Simulation summary

compound  symmetry  system  theory  remark  result  experiment
BaGaBO3F2  P63/m  -  PET-MAD-S 1.6+D3(BJ) (machine-learned potential)  -  lattice thermal conductivity at room temperature, averaged over x, y and z 2.901 W/(m·K); lattice contribution to the thermal conductivity normal to the c axis at room temperature 2.892 W/(m·K); lattice thermal conductivity parallel to c (300 K) 2.920 W/(m·K); average κ_L at room temperature (isotopically pure) 2.932 W/(m·K)  -
MgLa2SiO6  R-3  -  r2SCAN  doubtful: two programs disagree under PBEsol  lattice thermal conductivity at room temperature, averaged over x, y and z 5.365 W/(m·K); lattice contribution to the thermal conductivity normal to the c axis at room temperature 4.976 W/(m·K); lattice thermal conductivity parallel to c (300 K) 6.144 W/(m·K); average κ_L at room temperature (isotopically pure) 5.402 W/(m·K)  -
BiTeF  P6_3mc  -  PBEsol  doubtful: two programs disagree under PBEsol  lattice thermal conductivity at room temperature, averaged over x, y and z 1.764 W/(m·K); lattice contribution to the thermal conductivity normal to the c axis at room temperature 2.344 W/(m·K); average κ_L at room temperature (isotopically pure) 1.765 W/(m·K)  -
ordered Cd0.75Hg0.25Se  R3m  -  r2SCAN  doubtful  lattice thermal conductivity at room temperature, averaged over x, y and z 1.653 W/(m·K); lattice thermal conductivity parallel to c (300 K) 1.173 W/(m·K); average κ_L at room temperature (isotopically pure) 1.671 W/(m·K)  -
ordered Ga0.25Al0.75N  C2/m  under biaxial strain of -2% in the (001) plane  PET-OMat-S (machine-learned potential)  -  lattice thermal conductivity at room temperature, averaged over x, y and z 22.27 W/(m·K); average κ_L at room temperature (isotopically pure) 22.42 W/(m·K)  -
ordered Mg0.5Hg0.5S  R3m  -  r2SCAN  doubtful  lattice thermal conductivity at room temperature, averaged over x, y and z 3.422 W/(m·K); lattice thermal conductivity parallel to c (300 K) 1.623 W/(m·K)  -
KLiSe  P4/nmm  -  PET-OMat-S (machine-learned potential)  -  lattice thermal conductivity at room temperature, averaged over x, y and z 2.837 W/(m·K); lattice contribution to the thermal conductivity normal to the c axis at room temperature 3.377 W/(m·K); lattice thermal conductivity parallel to c (300 K) 1.757 W/(m·K); average κ_L at room temperature (isotopically pure) 2.948 W/(m·K)  -
ordered Al0.25In0.75Sb  P-43m  -  PBEsol  doubtful: two programs disagree under PBEsol  lattice thermal conductivity at room temperature, averaged over x, y and z 10.33 W/(m·K); average κ_L at room temperature (isotopically pure) 10.38 W/(m·K)  -
hexagonal diamond Si  -  under biaxial strain of +3% in the (10-10) plane  PET-OMAD-S (machine-learned potential)  -  lattice thermal conductivity at room temperature, averaged over x, y and z 84.16 W/(m·K); lattice contribution to the thermal conductivity normal to the c axis at room temperature 85.64 W/(m·K); lattice thermal conductivity parallel to c (300 K) 81.20 W/(m·K); average κ_L at room temperature (isotopically pure) 88.30 W/(m·K)  unstrained Si (Fd-3m): thermal conductivity 1.57 W/(cm K) (rounded guide value), thermal conductivity 150 W/(m K) (bulk); unstrained Si (diamond cubic, Fd-3m): thermal conductivity 150 W/(m K) (300 K)
MgGa2SiN4  I-42m  under biaxial strain of +1.5% in the (001) plane  PET-MAD-S 1.6 (machine-learned potential)  -  lattice thermal conductivity at room temperature, averaged over x, y and z 71.64 W/(m·K); lattice contribution to the thermal conductivity normal to the c axis at room temperature 75.00 W/(m·K); lattice thermal conductivity parallel to c (300 K) 64.93 W/(m·K); average κ_L at room temperature (isotopically pure) 76.38 W/(m·K)  -
wurtzite ZnTe  -  +1.5% strain applied along the [11-20] axis  PET-OMat-S (machine-learned potential)  -  lattice thermal conductivity at room temperature, averaged over x, y and z 11.80 W/(m·K); lattice contribution to the thermal conductivity normal to the c axis at room temperature 11.61 W/(m·K); lattice thermal conductivity parallel to c (300 K) 12.19 W/(m·K); average κ_L at room temperature (isotopically pure) 12.16 W/(m·K)  unstrained ZnTe (F-43m): thermal conductivity 0.18 W/(cm K) (300 K, lattice part), thermal conductivity 13.21 W/(m K) (295 K, photopyroelectric diffusivity and effusivity); unstrained ZnTe (cubic, F-43m): thermal conductivity 0.18 W/(cm K) (300 K)
rutile-type ZrO2  -  under biaxial strain of +3% in the (001) plane  PET-MAD-S 1.6 (machine-learned potential)  -  lattice thermal conductivity at room temperature, averaged over x, y and z 12.14 W/(m·K); lattice contribution to the thermal conductivity normal to the c axis at room temperature 9.517 W/(m·K); lattice thermal conductivity parallel to c (300 K) 17.39 W/(m·K); average κ_L at room temperature (isotopically pure) 12.28 W/(m·K)  unstrained ZrO2 (phase not stated): thermal conductivity 1.95 W/(m K) (ceramic, 298 K), thermal conductivity 2.1 W/(m K) (ceramic, 298 K)
Al2BAs3  P3m1  -0.5% uniaxial strain along [0001]  PET-OMAD-S (machine-learned potential)  -  lattice thermal conductivity at room temperature, averaged over x, y and z 27.61 W/(m·K); lattice contribution to the thermal conductivity normal to the c axis at room temperature 30.00 W/(m·K); lattice thermal conductivity parallel to c (300 K) 22.84 W/(m·K); average κ_L at room temperature (isotopically pure) 27.77 W/(m·K)  -
8H-SiC  P6_3mc  under biaxial strain of +0.5% in the (0001) plane  PET-OMat-S (machine-learned potential)  -  lattice thermal conductivity at room temperature, averaged over x, y and z 288.7 W/(m·K); lattice contribution to the thermal conductivity normal to the c axis at room temperature 326.0 W/(m·K); lattice thermal conductivity parallel to c (300 K) 214.3 W/(m·K); average κ_L at room temperature (isotopically pure) 322.6 W/(m·K)  SiC (4H, P63mc): thermal conductivity 4.9 W/(cm K), or 490 W/(m K) (very high purity, lightly n-type); SiC (6H, P63mc): thermal conductivity 4.9 W/(cm K) (single crystal, in the basal plane, 300 K, n-type, N impurity 1e17 per cm3, longitudinal heat flow); unstrained SiC (6H, P63mc): thermal conductivity 273 W/(m K) (single crystal, along c, 300 K, semi-insulating)
RuGa2  Fddd  under biaxial strain of -1% in the (100) plane  PET-OMAD-S (machine-learned potential)  -  lattice thermal conductivity at room temperature, averaged over x, y and z 7.205 W/(m·K); average κ_L at room temperature (isotopically pure) 7.370 W/(m·K)  unstrained RuGa2 (Fddd): thermal conductivity 7 W/(m K) (polycrystal, 95% dense, 295 K, laser flash)
cubic CaF2  -  applied [001]–[110] shear of +2.25%  PET-OMAD-S (machine-learned potential)  -  lattice thermal conductivity at room temperature, averaged over x, y and z 8.630 W/(m·K); average κ_L at room temperature (isotopically pure) 8.670 W/(m·K)  unstrained CaF2 (fluorite, Fm-3m): thermal conductivity 9.71 W/(m K)
LiYS2  R-3m  -  PBEsol  doubtful  lattice thermal conductivity at room temperature, averaged over x, y and z 3.543 W/(m·K); lattice contribution to the thermal conductivity normal to the c axis at room temperature 4.498 W/(m·K); average κ_L at room temperature (isotopically pure) 3.554 W/(m·K)  -
CuAu-ordered CuInS2  -  -  r2SCAN  -  lattice thermal conductivity at room temperature, averaged over x, y and z 9.959 W/(m·K); lattice contribution to the thermal conductivity normal to the c axis at room temperature 10.74 W/(m·K); lattice thermal conductivity parallel to c (300 K) 8.403 W/(m·K); average κ_L at room temperature (isotopically pure) 10.02 W/(m·K)  CuInS2 (chalcopyrite, I-42d): thermal conductivity 0.037 W/(cm K)
YNbO4  I41/amd  -  PET-MAD-S 1.6 (machine-learned potential)  -  lattice thermal conductivity at room temperature, averaged over x, y and z 3.716 W/(m·K); lattice contribution to the thermal conductivity normal to the c axis at room temperature 3.272 W/(m·K); lattice thermal conductivity parallel to c (300 K) 4.604 W/(m·K); average κ_L at room temperature (isotopically pure) 3.718 W/(m·K)  -
SiSe2  I-42d  under biaxial strain of +1.2% in the (001) plane  PET-OMat-S (machine-learned potential)  -  lattice thermal conductivity at room temperature, averaged over x, y and z 5.525 W/(m·K); lattice contribution to the thermal conductivity normal to the c axis at room temperature 5.622 W/(m·K); lattice thermal conductivity parallel to c (300 K) 5.331 W/(m·K); average κ_L at room temperature (isotopically pure) 5.747 W/(m·K)  -
SnPbSi2O8  Cmmm  -  PBEsol  doubtful: two programs disagree under PBEsol  lattice thermal conductivity at room temperature, averaged over x, y and z 11.02 W/(m·K); average κ_L at room temperature (isotopically pure) 11.16 W/(m·K)  -
KMgSb  P4/nmm  -  PET-OMat-S+D3(BJ) (machine-learned potential)  -  lattice thermal conductivity at room temperature, averaged over x, y and z 3.745 W/(m·K); lattice contribution to the thermal conductivity normal to the c axis at room temperature 4.721 W/(m·K); lattice thermal conductivity parallel to c (300 K) 1.794 W/(m·K); average κ_L at room temperature (isotopically pure) 3.821 W/(m·K)  -
CuPN2  I-42d  +0.75% strain applied along the [110] axis  PET-OMat-S (machine-learned potential)  -  lattice thermal conductivity at room temperature, averaged over x, y and z 9.414 W/(m·K); lattice contribution to the thermal conductivity normal to the c axis at room temperature 8.025 W/(m·K); lattice thermal conductivity parallel to c (300 K) 12.19 W/(m·K); average κ_L at room temperature (isotopically pure) 9.442 W/(m·K)  -
Mg2CdSe3  Cmc2_1  -  PET-OMAD-S (machine-learned potential)  -  lattice thermal conductivity at room temperature, averaged over x, y and z 3.913 W/(m·K); average κ_L at room temperature (isotopically pure) 4.018 W/(m·K)  -
B3 BeSe  -  -  PET-OMat-S+D3(BJ) (machine-learned potential)  -  lattice thermal conductivity at room temperature, averaged over x, y and z 127.0 W/(m·K); average κ_L at room temperature (isotopically pure) 325.4 W/(m·K)  -
NaBeP  P-6m2  -  r2SCAN  doubtful: two programs disagree under PBEsol  lattice thermal conductivity at room temperature, averaged over x, y and z 15.63 W/(m·K); lattice contribution to the thermal conductivity normal to the c axis at room temperature 20.35 W/(m·K); lattice thermal conductivity parallel to c (300 K) 6.202 W/(m·K); average κ_L at room temperature (isotopically pure) 15.63 W/(m·K)  -
ordered NaMgSb0.5As0.5  P4mm  SL with (m, n) = (1, 1)  PBEsol  doubtful: two programs disagree under PBEsol  lattice thermal conductivity at room temperature, averaged over x, y and z 1.488 W/(m·K); lattice contribution to the thermal conductivity normal to the c axis at room temperature 1.724 W/(m·K); lattice thermal conductivity parallel to c (300 K) 1.018 W/(m·K); average κ_L at room temperature (isotopically pure) 1.513 W/(m·K)  -
SrTa2O6  P4/mmm  -  PET-OMat-S (machine-learned potential)  -  lattice thermal conductivity at room temperature, averaged over x, y and z 6.937 W/(m·K); lattice contribution to the thermal conductivity normal to the c axis at room temperature 8.025 W/(m·K); lattice thermal conductivity parallel to c (300 K) 4.760 W/(m·K); average κ_L at room temperature (isotopically pure) 6.942 W/(m·K)  -
cubic Ca2Si  -  -  r2SCAN  -  lattice thermal conductivity at room temperature, averaged over x, y and z 9.026 W/(m·K); average κ_L at room temperature (isotopically pure) 9.253 W/(m·K)  -
ordered Mg0.5Zn0.5O  P4/mmm  -  PET-OMat-S (machine-learned potential)  -  lattice thermal conductivity at room temperature, averaged over x, y and z 11.64 W/(m·K); lattice contribution to the thermal conductivity normal to the c axis at room temperature 12.29 W/(m·K); lattice thermal conductivity parallel to c (300 K) 10.33 W/(m·K); average κ_L at room temperature (isotopically pure) 11.88 W/(m·K)  -
CaZnAsF  P4/nmm  -  PBEsol  doubtful  lattice thermal conductivity at room temperature, averaged over x, y and z 3.373 W/(m·K); lattice contribution to the thermal conductivity normal to the c axis at room temperature 3.858 W/(m·K); average κ_L at room temperature (isotopically pure) 3.395 W/(m·K)  -
2H delafossite CuGaO2  -  -  PET-MAD-S 1.6 (machine-learned potential)  -  lattice thermal conductivity at room temperature, averaged over x, y and z 23.75 W/(m·K); lattice contribution to the thermal conductivity normal to the c axis at room temperature 19.99 W/(m·K); lattice thermal conductivity parallel to c (300 K) 31.25 W/(m·K); average κ_L at room temperature (isotopically pure) 24.16 W/(m·K)  -